DFT results

Within DFT (PBE), Ba₂NbO₆Ti (P4/mmm, no. 123) (remark: doubtful: it includes the strain energy of another functional's geometry) is found to have a formation energy from the elements of -2.95 eV atom⁻¹.
Within r²SCAN+rVV10, a 2D sheet of ClScTe (uniaxial ε = +1% along the shortest lattice translation) is found to have an electron affinity χ of 4.93 eV.
ordered Hf₀.₃₇₅Zr₀.₆₂₅N (P6̄m2, no. 187) (P6̄m2 atomic arrangement with 38% mixed pairs) was studied in DFT (PBEsol), where its N(E) within ~0.4 eV of EF equals 0.255 states/eV per atom.
Within r2SCAN meta-GGA, w-boron nitride (P6₃mc, no. 186) ((0001) biaxial strain, ε = +2%) is found to have a lowest Γ-point phonon frequency excluding acoustic modes (imaginary reported as negative) of 484.4 cm-1 and an average ε∞ of 4.496. In experiments on unstrained BN (F-43m), the electronic permittivity is 4.5.